Simulation summary

## MgLaCuZn (F-43m), substitutional Au impurity at the Mg site (Au_Mg), 1/8 substitution
r²SCAN results
DOS near EF (about ±0.4 eV): 0.534 states/eV per atom

## NbNi (P4/mmm), (110) surface, 7.6 Å film
PET-OMat-S (machine-learned potential) results
surface formation energy: 2.2 J/m2

## SrGa6(101) surface (P4/nbm), 7.2 Å thick film
GGA-PBEsol results
average nearest-neighbor distance ⟨dNN⟩: 2.719 Å
distance between the top and bottom atomic planes of the slab: 6.844 Å
minimum interatomic distance: 2.588 Å

## La6GeSe5 (C2/m)
r2SCAN+SOC results
DOS near EF (about ±0.4 eV): 0.492 states/eV per atom

## ordered Ca3Mo0.5W0.5O6 (R-3)
HSE results
ρ_calc: 4.250 g/cm³
average nearest-neighbor distance ⟨dNN⟩: 2.037 Å
length of lattice vector a: 9.357 Å
lattice parameter c: 11.01 Å
mean bond length at the Mo site for 6-fold coordination: 1.919 Å
mean bond length at the W site for 6-fold coordination: 1.922 Å

## silver arsenate (P-1), substitutional Se impurity at the O site (Se_O) (2-fold site), 1/16 substitution
HISS results
calculated width of the largest electronic gap close to EF: 2.106 eV
calculated E_LUMO − E_HOMO: 2.106 eV
experiment: undoped Ag3AsO4 (P-43n): band gap 1.6 eV (powder)

## Co2PtSi2 (P4/mbm)
MACE-MPA-0 (machine-learned potential) results
average volume per atom: 12 Å^3/atom

## Ga5AlP2As4 (P3m1), neutral vacant P site (Va_P) (site 1 of 2), 36 atoms per supercell
HSE results
remark: doubtful
calculated width of the largest electronic gap close to EF: 0.358 eV
cell spin magnetic moment: 1 μ_B

## pentavanadium octasulfide (C2/m), substitutional Ta impurity at the vanadium site (Ta_V) (site 2 of 3), 1/10 substitution
vdW-DF2 results
remark: doubtful: it includes the strain energy of another functional's geometry
substitution energy E_sub: -0.7 eV

## RbErO2(11-20) surface (R-3m), 3.4 Å thick film
GGA-PBEsol results
average nearest-neighbor distance ⟨dNN⟩: 2.258 Å
distance between the top and bottom atomic planes of the slab: 2.245 Å
minimum interatomic distance: 2.074 Å

## Sr2In2O5(100) surface (C2/m), 19.2 Å thick film
GGA-PBEsol results
calculated minimum direct band gap: 1.805 eV

## Li2CaGe(110) surface (Fm-3m), 11.6 Å thick film
r2SCAN+D3(BJ)-ATM results
surface formation energy: 1.0 J/m2

## Zr2BiAs (P63/mmc), substitutional Cd impurity at the Bi site (Cd_Bi), 1/8 substitution
r²SCAN results
DOS near EF (about ±0.4 eV): 0.441 states/eV per atom

## Nb13W3 (Amm2), neutral Nb vacancy (site 7 of 7), 32-atom cell
GGA-PBEsol results
DOS near EF (about ±0.4 eV): 1.101 states/eV per atom

## Ba2Sr7 (P-3m1)
MACE-MPA-0 (machine-learned potential) results
Voigt–Reuss–Hill shear modulus: 4.24 GPa
E_Hill: 11.31 GPa
C11: 22.83 GPa
C12: 7.13 GPa
C13: 3.56 GPa
C33: 26.63 GPa

## MgRuGa, (100) film, about 10 Å thick (on the ordered crystal's own axes), with In for the outermost Ga
HISS results
calculated band gap Eg: 0.0 eV

## Ca2Cu4Si3P (P4mm), neutral vacant Si site (Va_Si) (site 1 of 3), 30 atoms per supercell
r²SCAN results
average nearest-neighbor outward relaxation at the defect site: 0.066 Å
maximum displacement of a host atom from its unrelaxed position: 0.083 Å

## hafnium indium carbide(11-20) surface (R3m), 6.6 Å thick film
GGA-PBEsol results
DOS near EF (about ±0.2 eV): 0.734 states/eV per atom

## Y5PdCu4 (P4/mmm), neutral Pd-on-Cu antisite (site 2 of 2), 40-atom cell
N12 results
DOS near EF (about ±0.4 eV): 0.730 states/eV per atom

## Pd5Sn (R32)
AM05 results
DOS near EF (about ±0.4 eV): 0.792 states/eV per atom

## sodium aurate(100) surface (Cmcm), 5.4 Å thick film
GGA-PBEsol results
surface formation energy: 0.3 J/m2

## MgIn2Ga (F222)
r2SCAN+D3(BJ) results
remark: doubtful: it includes the strain energy of another functional's geometry
ΔH_mix relative to In3Ga (I4/mmm) and Mg3Ga (I4/mmm): -52.12 meV atom⁻¹

## Hf2VS4Se2 (C2/m)
r2SCAN+D3(BJ) results
magnetization M: 0.1 μB/atom

## VNi2Ga (P4/mmm), (110) surface, 5.6 Å film
GGA-PBEsol results
calculated band gap Eg: 0.0 eV

## ordered In0.4Ga0.6As0.6Sb0.4 (Cm), neutral vacant As site (Va_As) (next to 3 Ga and 1 In), 30 atoms per supercell, pure elements as reference
r²SCAN results
remark: doubtful
formation energy: 2.9 eV

## θ-TaN (P-6m2), As substituting for N, 1 in 18
HSE results
DOS near EF (about ±0.4 eV): 0.030 states/eV per atom

## ScZrSnC (P63mc)
r²SCAN results
average volume per atom: 18 Å^3/atom

## orthorhombic calcium hafnate, neutral interstitial O (O_i), 40 atoms per supercell
r²SCAN results
calculated width of the largest electronic gap close to EF: 4.809 eV
calculated E_LUMO − E_HOMO: 4.809 eV

## K2PdSSe (Cm)
r²SCAN results
mean bond length at the K site for 11-fold coordination: 3.448 Å

## Ti5NbSb2 (P-4m2)
DFT-LDA results
DOS near EF (about ±0.4 eV): 1.419 states/eV per atom

## TaMoGe2Si2 (Amm2)
MVS results
DOS near EF (about ±0.4 eV): 0.260 states/eV per atom

## YScZnIn(110) surface (F-43m), 10.0 Å thick film
DFT-LDA results
DOS near EF (about ±0.2 eV): 1.006 states/eV per atom